* KLi2Sb in Pmmn: HSE06 hybrid DFT computed band-gap energy 1.48 eV
* As2O3 in Cc: HSE06 hybrid DFT computed band-gap energy 5.12 eV; vs experiment: As2O3 (phase not stated): band gap = 4.0 eV
* Li2ZnGeS4 in I-4: HSE06 hybrid DFT computed band-gap energy 3.90 eV; vs experiment: Li2ZnGeS4 (α, orthorhombic): band gap = 4.07 eV
* ZrNI in R-3m: HSE06 hybrid DFT computed band-gap energy 1.49 eV
* CeNp3O8 in Cmmm: r2SCAN meta-GGA computed band-gap energy 0.44 eV
* triclinic CuWO4: r2SCAN meta-GGA computed band-gap energy 1.22 eV; vs experiment: band gap = 2.3 eV (triclinic, wolframite-related, 300 K, optical absorption)
* Cs2TlGaH4 in Amm2: HSE06 hybrid DFT computed band-gap energy 1.04 eV
* HfTa3VC5 in Cm: r2SCAN meta-GGA computed band-gap energy 0.00 eV
* LuAlSe3 in P21/m: HSE06 hybrid DFT computed band-gap energy 2.75 eV
* VRe in Pm-3m: DFT (PBE) computed band-gap energy 0.00 eV
* K3SbS4 in Cmc21: r2SCAN+rVV10 computed band-gap energy 2.67 eV
* CdZn3Te4 in P-43m: HSE06 hybrid DFT computed band-gap energy 1.91 eV